DFT results

At the HSE06 level, V2Ta3 [R-3m] shows an atomic volume of 16.2 Å3/atom.
According to HSE06, Sn2HfO4 [P42/mbc] (on the lattice of Sn2TiO4) has a calculated direct gap Eg,dir of 2.153 eV.
At the PET-OMat-S+D3(BJ) (machine-learned potential) level, ordered In0.75Ga0.25Se0.5S0.5 [R3m] (+1% biaxial strain in the (0001) plane) (remark: without LO-TO splitting) shows a highest Γ-point phonon frequency of 279 1/cm.
According to LDA, ZrCd2 [Fddd] (on the lattice of ZrSn2) has a calculated bandgap energy of 0.00 eV.
According to r2SCAN, Ga5As4Sb [R3m] (on the lattice of In5As4Sb) has a wavenumber of the lowest-lying optical phonon at the Brillouin zone centre (negative if imaginary) of 39.61 1/cm.
According to HSE06, Cs2RbSbF6 [Fm-3m] has a calculated direct gap Eg,dir of 5.270 eV.
At the PBEsol level, ordered Mg0.5Zn0.5Se [Pmma] shows a θD from the mean sound velocity of 232.3 K.
At the HISS level, CdVO3 [Cmcm] shows an atomic volume of 15.9 Å3/atom. When CdVO3 (Pnma) is measured, the volume is 13.39 Å³/atom (diffraction).
At the PBEsol level, LaBiO2Se [P21/m] (+3% uniaxial strain along [001], other dimensions held) shows a strain energy Es of 8.235 meV/atom and a uniaxial tensile stress (negative in compression) of 4.121 GPa.
At the SOGGA11 level, rutile germanium dioxide [P42/mnm] (+3% shear strain between [001] and [110]) shows a wavenumber of the lowest-lying optical phonon at the Brillouin zone centre (negative if imaginary) of 161.4 1/cm, an ε∞ (isotropic average) of 4.123 and a long-wavelength index of refraction (isotropic average) of 2.031. As measured, unstrained GeO2 (P42/mnm) has an electronic permittivity of 4.1 (in the basal plane). As measured, unstrained GeO2 (tetragonal, rutile, P42/mnm) has a refractive index of 2.05.
At the HSE06 level, Si6C4SnGe [Cm] shows an atomic volume of 14.8 Å3/atom.
According to optB88-vdW, TiZr2Al [I4/mmm] has an atomic volume of 19.8 Å3/atom.
At the optB88-vdW level, Li2TeI6 [R-3] shows a hole conductivity effective mass (directional harmonic mean) of 1.409 m_0.
According to r2SCAN, MgCu2SnTe3Se [Cm] has a calculated bandgap energy of 0.32 eV.
At the vdW-DF-cx level, LaAuAl [P-62m] (remark: doubtful: it includes the strain energy of another functional's geometry) shows a ΔEf of -0.72 eV/atom.
According to HISS, LaCuAs [P63/mmc] has a wavenumber of the lowest-lying optical phonon at the Brillouin zone centre (negative if imaginary) of 96.99 1/cm.
At the LDA level, ordered Si0.1Ge0.9 [I-4m2] (-1.6% uniaxial strain along [110]) shows an atomic volume of 21.4 Å3/atom.
At the r2SCAN level, silver aluminum sulfide [P63/mmc] shows a wavenumber of the lowest-lying optical phonon at the Brillouin zone centre (negative if imaginary) of 17.54 1/cm, an ε∞ (isotropic average) of 6.354, a long-wavelength index of refraction (isotropic average) of 2.521 and an optical birefringence (extraordinary minus ordinary) of 0.248. When AgAlS2 (chalcopyrite, I-42d) is measured, the refractive index is 2.3.
According to r2SCAN, V2Co3Al [P4/mmm] has an atomic volume of 11.9 Å3/atom.
According to PET-OMAD-S (machine-learned potential), SrAuZn3 [I4mm] has an arithmetic mean of the Voigt and Reuss shear moduli of 17.41 GPa, a Hill-averaged Young's modulus of 47.71 GPa, a c11 of 77.13 GPa, a c12 of 43.96 GPa, a c13 of 57.95 GPa and a c33 of 87.01 GPa.
At the HISS level, CdSnGeO5 [C2/c] (remark: without LO-TO splitting) shows a highest Γ-point phonon frequency of 892 1/cm.
According to PET-OMAD-S (machine-learned potential), In3PAsSb [C2221] (remark: without LO-TO splitting) has a highest Γ-point phonon frequency of 309 1/cm.
At the WC level, Ni3Sn [I4/mmm] (-3% biaxial strain in the (110) plane, other dimensions held) shows a density of electronic states g(E) within roughly 0.2 eV on either side of the Fermi level of 0.580 states/eV per atom and a Fermi velocity averaged over the Fermi surface of 4.362 10⁵ m/s.
At the HSE06 level, Rh2In3 [P-3m1] (-0.8% uniaxial strain along [0001]) shows a calculated bandgap energy of 0.00 eV.